We ran r2SCAN+rVV10 on the CaTe (100) surface [Pm-3m] and found that its IP is 5.84 eV. We ran r2SCAN+rVV10, against HSE06's band edges on a Sb_Te center in Mg5Te4Se [P3m1] and found that its donor level below the CBM is 2.39 eV, its acceptor level position above Ev is 1.13 eV and its depth of the deepest CTL from the closest band edge is 1.13 eV. We ran r2SCAN+rVV10 on Cs2SnS3 [C2/m] and found that its formation energy from the elements is -1.16 eV per atom. When the (010) surface of KSi3As3 [Pbam] is calculated with the study of adsorption in HSE06 (starting from r2SCAN's structures), the energy of adsorption of CO from the Heyd–Scuseria–Ernzerhof (HSE06) functional is -0.16 eV. When LiUO2(BO3) [P21/c] is calculated with r2SCAN+rVV10, the shear modulus G is 35 GPa and the E-modulus is 90 GPa. When Mg7Al22O40 [Cm] (ion: Mn2+) is calculated with a hybrid's calculation of manganese's light (HSE06 ΔSCF on r2SCAN+U's structure, scaled to measurement), the Eem(Mn²⁺) is 2.246 eV. When a B_i center in Zr3GaC [Cmcm] is calculated with DFT-r2SCAN, the binding energy of a single interstitial B atom is -0.48 eV, the effective volume of one added boron atom is 8.6 Å^3 and the difference in total cell magnetic moment (with minus without one interstitial B atom) is 0.00 Bohr magnetons. When the CaLu2O4 (130) surface [Cmcm] is calculated with DFT-r2SCAN, the IP is 4.33 eV.